Within HSE06@PBE, NaLiSn4Cl10 in I422 (at 6 GPa) is found to have a theoretical band gap of 3.48 eV.

Within r²SCAN, NaCu2LaAs2 in #164 is found to have a theoretical band gap of 0.00 eV.

Within DD-PBE0, CaSnSeO6 in #149 is found to have a theoretical band gap of 5.13 eV.

beta-magnesium molybdate (+4.5% [100] uniaxial strain, lateral dimensions fixed) was studied in r²SCANh, where its theoretical band gap equals 5.06 eV. Experiment gives unstrained MgMoO4 (C2/m) a band gap of 4.97 eV (single crystal, optical absorption edge).

Within WC, SrCuZnGe2 in I-4m2 is found to have a theoretical band gap of 0.00 eV.

In3Al2B3P8 in #16 (biaxial ε∥ = +1%, (010) plane) was studied in HSE, where its theoretical band gap equals 1.32 eV.

W2Mo2Se3Te5 in #156 (biaxial ε∥ = -1.5%, (0001) plane) was studied in r²SCAN+rVV10, where its theoretical band gap equals 0.77 eV.

C16H16N2O4 in #2 was studied in HSE06+D3(BJ), where its theoretical band gap equals 4.70 eV.

Hg3Ag in #25 was studied in HSE, where its theoretical band gap equals 0.00 eV.

Nb2Pd4InGa in #47 (strained +4.5% in shear between [001] and [100]) was studied in GGA-PBEsol, where its theoretical band gap equals 0.00 eV.

Co5Ag3 in #25 was studied in PBEsol+DMFT, where its theoretical band gap equals 0.00 eV.

Within r²SCAN, Cs3AsS4 (cesium tetrathioarsenate) in #217 is found to have a theoretical band gap of 2.65 eV.

SrCa2Sc4O9 in #155 was studied in GGA-PBEsol, where its theoretical band gap equals 3.96 eV.

SrPbZr3O8 in #8 was studied in DD-r²SCANH, where its theoretical band gap equals 5.80 eV.

Within HSE, Sc6TeSe4 in #12 (constrained to the Sc6TeS4 lattice) is found to have a theoretical band gap of 0.00 eV.

Within GGA-PBEsol, Rb4ZnCdSiSn in Cm is found to have a theoretical band gap of 0.32 eV.